First-principles data

Compound & Space group & Case & Method & Remark & Result & experiment \\
\hline
tetragonal LiFeP & P4/nmm, no. 129 & - & GGA-PBE & - & magnetic moment 0.00 μ_B/atom & - \\
tetragonal ThVO4 & P4/nmm, no. 129 & - & r2SCAN+U & - & formation energy per atom -3.23 eV per atom & - \\
tetragonal CsCrFeP2 & I-4m2, no. 119 & - & GGA-PBEsol & - & mean atomic volume 20.6 Å³ per atom & - \\
cubic TiMnIr2 & Fm-3m, no. 225 & transition: Curie & r2SCAN linear response, Monte Carlo & - & linear-response Curie temperature TC 339 K & - \\
Rb2TlPdCl5 & P4/nmm & - & r²SCAN & - & maximum local magnetic moment 0.82 μ_B; volume magnetization μ0M 0.00 T; energy by which FM order is favored over the best competing order -83 meV per magnetic atom & - \\
rhombohedral RaBaSe2 & R-3m, no. 166 & - & r2SCANh & - & theoretical band gap 3.02 eV & - \\
rhombohedral KTlAl2O4 & R-3, no. 148 & - & a learned potential, which relaxed it where DFT didn't & - & MLIP-relaxed volume 14.31 Å³ per atom; formation energy from geometry optimization with a machine learning interatomic potential alone -2.654 eV per atom; energy above the convex hull after relaxation with a machine-learned potential alone 19 meV per atom & - \\
cubic IrPSe & P2_13, no. 198 & - & r2SCAN with spin-orbit coupling & - & r²SCAN spin-splitting energy ΔE at the VBM 40 meV; CB-edge spin splitting Δc from r2SCAN 1 meV; Rashba parameter at the conduction band minimum (r2SCAN) 0.06 eV Å; fraction of the CBM spin texture along a single axis (r2SCAN) 33 %; overall proportion of CBM spin polarization along one axis from r2SCAN 33 % & - \\
Ba2Pd4GaSn & Pmm2 & - & r2SCAN+rVV10 & - & mean atomic volume 24.3 Å³ per atom & - \\
cubic Cr4GeS8 & F-43m, no. 216 & - & r²SCAN & - & theoretical band gap 0.37 eV & - \\
Li4MnCl5 & P4/nmm & - & r2SCAN+U+rVV10 & - & ρ 2.51 g/cm^3; ΔE vs. competing phases 116 meV per atom; total DOS at the Fermi energy 0.02 per eV per atom & - \\
orthorhombic Y6Se11 & C222, no. 21 & - & r²SCAN & - & bulk elastic modulus 77 GPa & - \\
orthorhombic OsS2 & Pnnm, no. 58 & - & GGA-PBE & - & theoretical min. direct gap 0.57 eV & - \\
rhombohedral GaAl(BO3)2 & R-3, no. 148 & - & GGA-PBE & - & mean atomic volume 8.5 Å³ per atom & - \\
tetragonal H4P4O12 & I-4, no. 82 & - & r²SCAN & - & ρ 1.67 g/cm^3; cohesive energy 4.71 eV per atom & H4P4O12 (amorphous): density = 2.176 g/cm³ (195 K, gas volumetry) \\
Y2CI2 & R-3m & - & r2SCAN+rVV10 & - & theoretical band gap 0.78 eV & - \\
hexagonal Ti3Ni3GaSi2 & P-62m, no. 189 & pair: Ga Si & PET-OMATPES, in a cluster expansion on structures that the potential relaxed and DFT didn't & or higher & complete disordering temperature (MLIP-based cluster expansion) 4000 K & - \\
orthorhombic C8N4S2 & Imm2, no. 44 & - & r2SCAN+rVV10 & - & ρ 1.46 g/cm^3; ΔE vs. competing phases 607 meV per atom; cohesive energy 5.62 eV per atom & - \\
tetragonal YCo2Si2 & I4/mmm, no. 139 & - & r²SCAN & - & mean atomic volume 14.4 Å³ per atom & - \\
orthorhombic ZnMn2F6 & Pbcn, no. 60 & - & r²SCAN & - & ρ 4.34 g/cm^3; ΔE vs. competing phases 2 meV per atom; cohesive energy 4.26 eV per atom & - \\
spinel MgCr2O4 & - & - & r2SCAN+U & - & formation energy per atom -2.62 eV per atom & formation enthalpy = -426.3 kcal/mol (298 K) \\
Mn2Te3O8 & C2/c & - & r2SCAN+U & - & mean atomic volume 15.9 Å³ per atom & volume = 15.67 Å³/atom (diffraction) \\
monoclinic TlLaOSe & P2_1/m, no. 11 & - & r2SCAN+rVV10 & - & ρ 7.58 g/cm^3; ΔE vs. competing phases 28 meV per atom; cohesive energy 5.31 eV per atom & - \\
rhombohedral CaZrO3 & R3c, no. 161 & - & HSE & - & mean atomic volume 13.2 Å³ per atom & CaZrO3 (Pm-3m): volume = 12.99 Å³/atom (diffraction) \\